We ran DFT (PBEsol) on TiNbGe2Si2 (C2) and found that its energy of formation is -0.6 eV per atom.
When Sr2HfTiO6 (P4/m) is calculated with DFT (PBEsol), the energy of formation is -3.4 eV per atom.
When NbAg (Pmma) is calculated with PBE+rVV10L (remark: doubtful: it includes the strain energy of another functional's geometry), the energy of formation is 0.3 eV per atom.
When TiSiO4 (titanium orthosilicate) (P2) is calculated with DFT (PBEsol), the energy of formation is -3.0 eV per atom.
When Pb5C4Ge (R3m) is calculated with MACE-MPA-0 (machine-learned potential), the energy of formation is 1.2 eV per atom.
We ran DFT (PBEsol) on SbTe (P-3m1) and found that its energy of formation is -0.1 eV per atom.
When vacancy-ordered double perovskite potassium hexachlorotitanate is calculated with DFT (PBE), the energy of formation is -1.8 eV per atom. Experimentally, it has a formation enthalpy of -2.012 eV/atom.
When hafnium tin oxide (HfSnO4) (P-4m2) is calculated with DFT (PBEsol), the energy of formation is -2.6 eV per atom.
We ran PW91 on HgZnSiTe4 (I-4) and found that its energy of formation is -0.2 eV per atom.
We ran PBE+U on CaGd3Si8 (R32) and found that its energy of formation is -0.3 eV per atom.
We ran BLYP on lead titanium tin oxide (Pb2TiSnO6) (P4/mmm) (remark: doubtful: it includes the strain energy of another functional's geometry) and found that its energy of formation is -1.8 eV per atom.
When hafnium niobium nitride (HfNb5N6) (P-6m2) is calculated with optB88-vdW (remark: doubtful: it includes the strain energy of another functional's geometry), the energy of formation is -1.4 eV per atom.
When Sn2GeSi (P-4m2) is calculated with DFT (PBEsol), the energy of formation is 0.1 eV per atom.
When the Fe-Pt-Ni compound Fe2PtNi (P3m1) is calculated with SCAN (remark: doubtful: it includes the strain energy of another functional's geometry), the energy of formation is -0.1 eV per atom.
When V4GeSn3 (P2/m) is calculated with r2SCAN meta-GGA (remark: doubtful), the energy of formation is 0.3 eV per atom.
We ran DFT-LDA on Ge2Ga2Te5 (R3m) and found that its energy of formation is -0.2 eV per atom.
We ran WC on MgSnN2 (P3m1) and found that its energy of formation is -0.3 eV per atom.
When Ca2Zr2SSe5 (Amm2) is calculated with SevenNet-l3i5 (machine-learned potential), the energy of formation is -1.4 eV per atom.
When molybdenum tungsten selenide (MoWSe6) (P4mm) is calculated with AM05 (remark: doubtful: it includes the strain energy of another functional's geometry), the energy of formation is 0.2 eV per atom.
When In4PAs2Sb (I-42m) is calculated with DFT (PBE), the energy of formation is -0.2 eV per atom.
We ran DFT (PBE) on cobalt ruthenium silicide (Co2RuSi6) (P-3m1) and found that its energy of formation is -0.4 eV per atom.
When Al2B3N4P (R3m) is calculated with PET-OMat-S (machine-learned potential) (remark: doubtful: it includes the strain energy of another functional's geometry), the energy of formation is -0.7 eV per atom.
We ran DFT (PBE) on Cs2Te (caesium telluride) (P63/mmc) and found that its energy of formation is -1.0 eV per atom. Experimentally, Cs2Te (Pnma) has a formation enthalpy of -363 kJ/mol (at 298.15 K, by solution calorimetry).
We ran WC on lithium beryllium phosphide (LiBeP) (P4/nmm) (remark: doubtful: it includes the strain energy of another functional's geometry) and found that its energy of formation is -0.6 eV per atom.